HgHfF6 [R-3] by PET-MAD-S 1.6 (machine-learned potential) (remark: doubtful: it relaxed to a cell whose proportions differ from the given one's by over 8%) → volume 16.3 Å³ per atom
ZrVCu2Ge4 [P4mm] by PBEsol → density 7.796 g/cm³, mean distance to the nearest neighbour 2.544 Å, lattice constant a 3.675 Å, lattice constant c 8.826 Å, mean distance from the Zr site to its 12 nearest neighbours 2.884 Å
HgMgS4Zn2 [#121] by PBEsol → bulk modulus 68 GPa
NaLaHfSnO6 [R3] by HSE06 (remark: doubtful: it includes the strain energy of another functional's geometry) → energy of mixing from NaLaSn2O6 and NaLaHf2O6 in the R3 structure -10.54 meV/atom
AgGaPdPt [#99] by PET-OMat-S (machine-learned potential) → shear modulus (Hill average) 46.29 GPa, Young's modulus (Hill average) 125.0 GPa, elastic constant C11 212.3 GPa, elastic constant C12 89.93 GPa, elastic constant C13 118.1 GPa, elastic constant C33 178.7 GPa
Au2In [#227] by HSE06 (remark: without LO-TO splitting) → highest zone-center phonon frequency 204 cm⁻¹
Br6CsGeSc [#149], under +3% shear between [11-20] and [0001] by r2SCAN → lowest optical phonon at the zone centre (negative if imaginary) 21.12 cm⁻¹, mean electronic relative permittivity 3.357, long-wavelength refractive index (mean over directions) 1.832
BrCl4Cs2ITe [#107] by r2SCAN → hole mass (harmonic mean over directions) 1.439 m_e, highest zone-centre vibration of the computed cell 261.2 cm⁻¹, energy of mixing from Cs2TeCl4Br2 and Cs2TeCl4I2 in the I4/mmm structure 3.797 meV/atom
Fe2Zn3 [#164] by HSE06 → calculated band gap 0.00 eV
HfN2Zn [#122] by LDA (VWN) → calculated smallest direct gap 2.588 eV
Cs3KLi2P2 [#6] by PET-OMat-S+D3(BJ) (machine-learned potential) → formation energy -0.38 eV per atom
15R-SZn [#160] by MS0 → calculated band gap 2.81 eV [observed: SZn (sphalerite, F-43m): band gap 3.7 eV (0 K)]
CaBi2O6 [P-31m], -0.5% biaxial strain in the (0001) plane by r2SCAN → volume 14.7 Å³ per atom
double perovskite AlNbO6Sr2 by r²SCAN+D3(BJ)-ATM (remark: without LO-TO splitting) → highest zone-center phonon frequency 856 cm⁻¹
Au3PY [#107] by LDA → volume 18.7 Å³ per atom
Al4NP3 [#38], +1.5% isotropic strain within the (001) plane by PBE0 (remark: doubtful) → calculated band gap 0.86 eV
HfS4Si [#141] by r2SCAN → hole mass (harmonic mean over directions) 0.972 m_e
GaB4As4Sb [Imm2] by RPA@r²SCAN → formation energy -0.01 eV per atom
zircon-type ScVO4 [I41/amd] by PBEsol → calculated band gap 2.60 eV [observed: optical gap 3.49 eV (77 K, lowest band of the luminescence excitation spectrum)]
AgCu5 [#123], -1.5% uniaxial deformation along [110] by PET-OMAD-S (machine-learned potential) → volume 12.2 Å³ per atom
As4CoMn [#10] by PBEsol → volume 15.0 Å³ per atom
Be2SSe [#74] by SCAN+rVV10 → calculated band gap 3.52 eV
IrSiTa [#216] by rev-vdW-DF2 → mean electron effective mass 0.26 electron masses
Cd4S5Te2Zn3 [#160] by PBEsol → bulk modulus 56 GPa